AlGa2As2Sb in Imm2, no. 44 by DFT-LDA => V/N 24 Å3/atom
AlInPSb in Pmm2, no. 25, +1.2% uniaxial strain along [001] by GW (G0W0@PBE) => calculated band gap 0.6 eV
MgO in F-43m, on the lattice of ZnO by DFT-LDA => isotropic shear modulus μ (Hill approximation) 46.40 GPa, VRH-averaged elastic modulus E 125.3 GPa, elastic constant C11 164.4 GPa, elastic constant C12 127.0 GPa, elastic constant C44 83.81 GPa; vs lab value: unstrained MgO (cubic, Fm-3m): Young's modulus = 300 GPa (polycrystal, 293 K); unstrained MgO (rock salt, Fm-3m): shear modulus = 130.3 GPa (single crystal, 300 K, Brillouin light scattering with XRD)
Li2KAsO4 in I-42m, no. 121 by GGA-PBEsol (remark: doubtful) => m_h* (harmonic average over directions) 2.816 m0